Crystal  Space group  Case  Method  Remark  Result  measured
Rb2Te  P63/mmc  at 6 GPa  GW (G₀W₀@LDA)  -  computed band gap 3.38 eV  Rb2Te (phase not stated) at ambient pressure: band gap = 3.3 eV
orthorhombic O6PbSrTi2  #25  -  PBE  -  formation energy -2.73 eV per atom  -
orthorhombic CoFeNiPt  #47  biaxially strained by +1.5% in the (001) plane  r²SCAN  -  density of states within about 0.2 eV of the Fermi level 0.522 states/eV per atom; mean Fermi velocity 4.256 10⁵ m/s; spin polarisation near the Fermi level -38.68 %; largest spin moment on one atom 3.212 μB  -
GeS2  I-42d  -  HSE06@PBE  -  computed smallest direct gap 3.603 eV  -
PtP2SnSe6  C2  -0.5% uniaxial strain along [001]  PBE  -  hole mass (harmonic mean over directions) 1.794 m_e  -
tetragonal InPdSn4Y2  #123  +3% axial strain in the [110] direction  r²SCAN  -  density of states within about 0.2 eV of the Fermi level 0.466 states/eV per atom  -
cubic titanium disilicide (TiSi2)  #225  -  PBEsol  -  formation energy 0.09 eV per atom  TiSi2 (Fddd): formation enthalpy = -42.9 kcal/mol (298 K)
orthorhombic BC2N  #17  -  GW (G₀W₀@PBEsol)  -  computed smallest direct gap 3.527 eV  -
trigonal CdHg7S6Te2  #156  -  PET-OMat-S (machine-learned potential)  -  volume 29.2 Å³ per atom  -
L21 Cu2NiSn  -  -  MACE-MPA-0 (machine-learned potential)  -  volume 13.9 Å³ per atom  volume = 13.26 Å³/atom (diffraction)
TiSi2O6  C222  at 6 GPa  HSE06  -  computed band gap 6.09 eV  -
tetragonal BaHfO2S  #123  -  r²SCAN  doubtful  hole mass (harmonic mean over directions) 1.598 m_e  -